DFT results

compound, symmetry, theory, remark, V/N [Å³/atom], lab value
CsRbAu2O2, Immm, HSE, -, 26.2, -
BaWO3, Pm-3m, PET-OMat-S (machine-learned potential), -, 14.6, -
S3Sr2Y, P-3m1, r2SCAN+D3(BJ), -, 24.5, -
Br2Cl4CsLiTe, C2, GGA-PBEsol, -, 33.6, -
As4GeMgSiZn, I-4, MACE-MPA-0+D3(BJ) (machine-learned potential), -, 23.0, -
BiIn2IrO8, Cmmm, MACE-MPA-0 (machine-learned potential), not the ground state, 13.2, -
Ge6Nb2V, C222, r2SCAN+SOC, -, 15.6, -
Cs2TeCl4I2, I4/mmm, SevenNet-l3i5 (machine-learned potential), -, 39.6, -
CoHfSi, Pnma, PET-OMat-S (machine-learned potential), -, 14.5, -
Sc3Zn2Ga, P4/mmm, GGA-PBEsol, -, 18.0, -
Cl6CsHgIn, P312, PET-OMat-S (machine-learned potential), -, 35.8, -
strontium titanium trioxide, Amm2, GGA-PBEsol, -, 11.8, SrTiO3 (Pm-3m): volume 11.91 Å³/atom (diffraction)
Fr5HF4, I4/m, r²SCAN, -, 30.0, -
FeSi4As2P2, P1, HSE, -, 16.7, -
MoRh2Zn, P4/mmm, LDA, -, 13.5, -
Fe3RuY2, P63/mmc, PET-OMat-S (machine-learned potential), -, 16.2, -